Simulation summary

formula	space group	system	functional	remark	result	observed
TiPtNi2Si4	Pm	10 GPa	DFT-LDA	-	mean atomic volume 13 Å³ per atom	-
alpha-quartz SiO2	P3_221	6 GPa	GGA-PBE	-	static k value 5	SiO2 (quartz, P3121) at ambient pressure: static permittivity 4.5 (approximate)
SmCo2Zn	P63/mmc	-	GGA-PBE	-	mean atomic volume 16 Å³ per atom	-
Al3GaP4	Cm	uniaxially strained by +1.2% along [010]	HSE06@PBE	-	computed E_g^dir 2.382 eV	-
La3Ru4Fe4B6	Fmm2	-	GGA-PBEsol	-	maximum first-shell Ru–neighbour separation r_max 2.257 Å	-
trigonal Te	P3_121	-	r²SCAN+D3(BJ)	-	mean atomic volume 34 Å³ per atom	volume 34.00 Å³/atom (diffraction)
HAlO2	Cmc21	-	DFT-LDA	-	electron effective mass 0.43 m_e	-
TiV2NbO8	Pmmm	uniaxially strained by +0.8% along [100]	SevenNet-l3i5 (machine-learned potential)	-	mean atomic volume 11 Å³ per atom	-
Pb2PTaO6	Amm2	-	DFT-LDA	doubtful: it includes the strain energy of another functional's geometry	E_form -2.1 eV atom⁻¹	-
MnVOF5	P3_1	-	r²SCAN	-	net spin moment 0.6 μ_B/atom	-
CSi5	P3m1	-	rSCAN	-	mean density of states in a window of roughly ±0.2 eV centred on E_F 0.063 states/eV per atom	-
Cu6SnMoS8	Pm	-	GGA-PBEsol	-	unit cell dimension a 6.180 Å; b lattice parameter 7.454 Å; cell parameter along the c axis 6.386 Å; density 4.812 g/cm³; average nearest-neighbor distance 2.266 Å; conventional-cell β 90.12 °	Cu6SnMoS8 (hemusite): density 4.47 g/cm³